{"compound": "hexagonal MoN2V", "space_group": "P-6m2", "method": "PET-OMat-S (machine-learned potential)", "stiffness matrix element C44 [GPa]": 171.8, "Poisson's ratio (Voigt–Reuss–Hill average)": 0.263, "speed of sound (longitudinal, polycrystalline) [km s⁻¹]": 8.879, "aggregate shear-wave velocity V_S [km s⁻¹]": 5.036, "θ_D from the mean sound velocity [K]": 789.3}
{"compound": "monoclinic In3Pd4Sn3", "space_group": "Pm", "method": "OFR2", "remark": "doubtful: it includes the strain energy of another functional's geometry", "configurational energy (P2/c ordering taken as zero) [meV/atom]": -4.162}
{"compound": "monoclinic Al3AsN3Sb", "space_group": "Cm", "method": "r²SCAN+SOC", "density of states N(E) averaged over approximately E_F ± 0.2 eV [states/eV per atom]": 0.050}
{"compound": "tetragonal CoFe3Ni6Pd2", "space_group": "P4mm", "system": "biaxially strained by +1% in the (110) plane", "method": "EAM (force field)", "volume per atom [A^3/atom]": 12.0}
{"compound": "tetragonal BiCa4ClS2", "space_group": "I4/mmm", "method": "PET-OMAD-S (machine-learned potential)", "stiffness matrix element C44 [GPa]": 20.81, "Poisson's ratio (Voigt–Reuss–Hill average)": 0.250, "speed of sound (longitudinal, polycrystalline) [km s⁻¹]": 4.723, "aggregate shear-wave velocity V_S [km s⁻¹]": 2.727, "θ_D from the mean sound velocity [K]": 305.6}
{"compound": "tetragonal As2PdU", "space_group": "P4/nmm", "method": "HSE", "remark": "doubtful", "volume per atom [A^3/atom]": 19.3}
{"compound": "Cr2C", "space_group": "Fddd", "system": "-4.5% biaxial strain in the (001) plane", "method": "MGGAC", "density of states N(E) averaged over approximately E_F ± 0.4 eV [states/eV per atom]": 0.707}
{"compound": "orthorhombic O5Ta2", "space_group": "Cmmm", "system": "applied [001]–[100] shear of +3.6%", "method": "r²SCAN", "E_strain [meV/atom]": 3.765, "stress in shear [GPa]": 2.434}
{"compound": "monoclinic O5SnW", "space_group": "C2", "system": "ε_[010] = +2%, uniaxial", "method": "GGA-PBEsol", "volume per atom [A^3/atom]": 12.0}
{"compound": "AgPtCu2", "space_group": "P2/c", "system": "+2% biaxial strain in the (001) plane", "method": "EAM (force field)", "E_strain [meV/atom]": 7.166, "mean in-plane stress (negative in compression) [GPa]": 3.959}
{"compound": "orthorhombic CoFe4Mn2Ni5", "space_group": "Pmm2", "method": "GGA-PBEsol", "remark": "without LO-TO splitting", "ω_max(Γ) [cm⁻¹]": 302}
{"compound": "Rb3AgNa2Li2Te4", "space_group": "Fmm2", "method": "HSE", "mass density [g/cm³]": 3.825, "mean NN distance [Å]": 3.024, "a [Å]": 9.817, "lattice parameter b [Å]": 10.34, "lattice parameter c [Å]": 15.98, "mean bond length between the Ag site and its 9 nearest neighbours [Å]": 3.689}
{"compound": "HfZrNi2Au", "space_group": "Cmmm", "system": "+1% biaxial strain in the (001) plane", "method": "revTPSS", "remark": "doubtful", "density of states N(E) averaged over approximately E_F ± 0.2 eV [states/eV per atom]": 0.597}
{"compound": "orthorhombic Al2Cl2OTe", "space_group": "Pmmn", "system": "1 GPa", "method": "r²SCAN+rVV10", "a [Å]": 3.236, "lattice parameter b [Å]": 5.315, "lattice parameter c [Å]": 13.58, "mass density [g/cm³]": 3.819, "mean NN distance [Å]": 2.241, "mean bond length between the Al site and its 2 nearest neighbours [Å]": 2.087}
{"compound": "tetragonal CdPbSeTe", "space_group": "P4/nmm", "system": "2 GPa", "method": "r²SCAN", "volume per atom [A^3/atom]": 28.4}
{"compound": "tetragonal Al4MgPd5", "space_group": "P4/mmm", "system": "-3% biaxial strain in (100), no Poisson relaxation", "method": "GGA-PBEsol", "density of states N(E) averaged over approximately E_F ± 0.2 eV [states/eV per atom]": 0.328, "mean in-plane stress (negative in compression) [GPa]": -10.88}
{"compound": "Ta2Ni3PdAu2", "space_group": "Ibam", "system": "Ibam order with 25% unlike pairs", "method": "GGA-PBEsol", "volume per atom [A^3/atom]": 14.0}
{"compound": "tetragonal Ga3SnSr2Zn4", "space_group": "P-4m2", "system": "6 GPa", "method": "r²SCAN", "calculated electronic band gap [eV]": 0.00}
{"compound": "tetragonal Cu2GeSb2SiZr2", "space_group": "P-4m2", "method": "r²SCAN", "stiffness matrix element C33 [GPa]": 131.1, "stiffness matrix element C44 [GPa]": 54.65, "Poisson's ratio (Voigt–Reuss–Hill average)": 0.281, "speed of sound (longitudinal, polycrystalline) [km s⁻¹]": 4.988, "aggregate shear-wave velocity V_S [km s⁻¹]": 2.751, "θ_D from the mean sound velocity [K]": 344.8}
{"compound": "cubic Mo3V", "space_group": "Fm-3m", "system": "5 GPa", "method": "HISS", "density of states N(E) averaged over approximately E_F ± 0.2 eV [states/eV per atom]": 0.360, "⟨v_F⟩ [10⁵ m/s]": 8.582}
{"compound": "AuCuSb2O2Se2", "space_group": "P-4m2", "method": "revTPSS", "density of states N(E) averaged over approximately E_F ± 0.2 eV [states/eV per atom]": 0.060}
{"compound": "triclinic FePdSe4", "space_group": "P-1", "method": "r²SCAN", "formation enthalpy [eV per atom]": -0.23}
{"compound": "FeCo2Ni9", "space_group": "P4/mmm", "method": "GGA-PBEsol", "lowest zone-centre optic mode frequency (negative when imaginary) [cm⁻¹]": 119.4}
{"compound": "orthorhombic BF5Sr", "space_group": "Pmn21", "method": "WC", "formation enthalpy [eV per atom]": -3.48}
{"compound": "monoclinic Bi2Ge2O7", "space_group": "C2/m", "method": "mTASK", "photon energy at which the absorption coefficient reaches 10 μm⁻¹ [eV]": 4.971, "optical reflectivity at a wavelength of 589 nm [%]": 10.39, "refractive index n (λ = 589 nm)": 1.952, "extinction coefficient at 589 nm": 0.000, "refractive index n (λ = 193 nm)": 2.462, "extinction coefficient at 193 nm": 0.727}
{"compound": "cubic AgZn", "space_group": "Fd-3m", "method": "HSE", "volume per atom [A^3/atom]": 16.3, "measured": "AgZn (Pm-3m): volume 15.72 Å³/atom (diffraction)"}
{"compound": "orthorhombic Al4BaCaSe4Te4", "space_group": "C222", "system": "ε_[010] = +0.75%, uniaxial", "method": "r²SCAN", "calculated electronic band gap [eV]": 2.48}
{"compound": "MgV2O5", "space_group": "Cmcm", "system": "at 3 GPa", "method": "HSE", "maximum spin magnetic moment on a single atom [μ_B]": 1.026}
{"compound": "rhombohedral Nb6Ti7", "space_group": "R-3m", "method": "GGA-PBEsol", "mass density [g/cm³]": 6.769, "mean NN distance [Å]": 2.662, "a [Å]": 5.183, "lattice parameter c [Å]": 28.23, "average first-shell bond length around the Ti site [Å]": 2.811}
{"compound": "orthorhombic GaInNa2Te4", "space_group": "Fmm2", "method": "PBE0", "calculated electronic band gap [eV]": 1.91}
{"compound": "monoclinic Br4LiY", "space_group": "P2/m", "system": "ε_[010] = +1%, uniaxial", "method": "HSE06+BSE", "E_b (lowest direct exciton) [eV]": 0.803, "589 nm refractive index with excitonic contributions included": 2.023}
{"compound": "Hf3Se2Te4", "space_group": "P-3m1", "method": "rVV10", "density of states N(E) averaged over approximately E_F ± 0.2 eV [states/eV per atom]": 0.276, "shear modulus (VRH average) [GPa]": 20.01, "isotropic Young's modulus in the Voigt–Reuss–Hill (VRH) scheme [GPa]": 49.37, "stiffness matrix element C11 [GPa]": 81.10, "stiffness matrix element C12 [GPa]": 16.16, "stiffness matrix element C13 [GPa]": 13.51}